crystal  symmetry  method  volume per atom [Å^3/atom]  measured
CuMnO₅S  C2/m  r2SCAN meta-GGA  11.4  -
Pt₂MnZr  Fm3̄m  r2SCAN meta-GGA  17.0  -
ZnRbP  P6₃/mmc  HSE06 hybrid DFT  26.6  -
SbTe₂  C2/m  r2SCAN meta-GGA  34.9  -
Li8Sb2O8(O2)  Pc  r2SCAN meta-GGA  9.2  -
GaCuCs₂Cl₆  Fm3̄m  r2SCAN+rVV10  24.4  -
Ti2CO  R-3m  r2SCAN meta-GGA  10.0  -
Pt₃Mo  Pmmn  r2SCAN meta-GGA  15.2  -
CuNa₂Sb  F4̄3m  HSE06 hybrid DFT  20.5  -
Ni₅Cr₃Ba₄As₈  C2  r2SCAN meta-GGA  20.8  -
NSe₂Cl₃  P1̄  r2SCAN+D4  25.1  -
IrLiB  Fddd  r2SCAN meta-GGA  12.2  volume 12.21 Å³/atom (diffraction)
RuPaSbAs  P4/nmm  r2SCAN meta-GGA  20.7  -
YLaH₄Cl₂  R3m  r2SCAN+rVV10  15.8  -
Bi₂Ge₂Te₂Se₃  P3̄m1  r2SCAN+D4  29.4  -
ReHfSr₂O₆  P2₁/c  r2SCAN meta-GGA  13.0  -